As measured, Fe2Mo3O8 (P63mc) has an ordered moment of 4.6 μB (for Fe, 4.2 K, neutron powder diffraction).
Q: What does PBEsol with its own U and V give for Fe2Mo3O8 (P63mc) (on the r2SCAN+U structure)?
A: The spin contribution to the Fe magnetic moment is 3.44 μ_B.